r2SCAN run on AgNO3 [No. 167] finished: volume = 13.1 Å³/atom; vs measured: AgNO3 (Pbca): volume 12.97 Å³/atom (diffraction)